Simulation summary

MgCu2 in Fd-3m, on the r2SCAN structure by RPA => ΔHf -0.13 eV/atom [experiment: formation enthalpy = -38.09 kJ/mol, or -0.1316 eV/atom (calorimetry)]
NaBaP3O9 in P212121 by LDA => ΔHf -2.74 eV/atom
K2Au2SnS4 in P-1 by r²SCAN0 => average volume per atom 27.6 Å^3/atom [experiment: volume = 26.85 Å³/atom (diffraction)]
YCl3 in C2/m by HSEsol => theoretical minimum direct band gap 6.38 eV
sodium ditungstate (Na2W2O7) in Cmce by r²SCAN => cohesive energy (Ec) 5.79 eV/atom
chalcanthite (CuSO4·5H2O) by r²SCAN => average volume per atom 8.5 Å^3/atom [experiment: volume = 8.54 Å³/atom (100 K, diffraction)]
Y-124 (Y124) by rVV10 => C33 174 GPa, C44 12.9 GPa, C66 50.4 GPa
diamond cubic silicon by vdW-DF-cx => lattice parameter a 5.448 Å [experiment: a = 5.431 Å (α, cF8, 298 K)]